First-principles data

With r²SCAN+rVV10, we obtain for a sheet of TaOI2 [C2/m] (1 layer) a calculated minimum direct energy gap of 1.382 eV.

Calculations on orthorhombic Hg3S2Se(010) [No. 36] (10.9 Å slab) with DFT-LDA yield a calculated minimum direct energy gap of 0.467 eV.

In the lab, bulk SnO2 (rutile, P42/mnm) shows a band gap of 3.6 eV (direct, low temperature). Calculations on the (001) surface of SnO2 [Fd-3m] (6.7 Å film) with HSE06@PBE yield a calculated minimum direct energy gap of 2.692 eV.

With rVV10, we obtain for a 2D slab of monoclinic Sn4SSe7 [No. 8] (1L nanosheet) a calculated minimum direct energy gap of 0.719 eV.

Calculations on LiTaO2 [P63/mmc] with HSE yield a calculated minimum direct energy gap of 2.697 eV and a hole effective mass (harmonic mean over directions) of 0.634 m_0.

With r²SCAN, we obtain for the (001) facet of monoclinic gallium niobium oxide (GaNbO4) [No. 13] (7.4 Å slab) a calculated minimum direct energy gap of 3.075 eV.

With HISS+SOC, we obtain for monoclinic Ag2TeS3(010) [No. 9] (11.4 Å slab) a calculated minimum direct energy gap of 2.953 eV.

When NaSbS2 (alloy, Fm-3m) is measured, the smallest direct gap is 2.0 eV (film, optical absorption). Calculations on α-NaSbS2(001) (5.7 Å slab) with HSE yield a calculated minimum direct energy gap of 1.860 eV.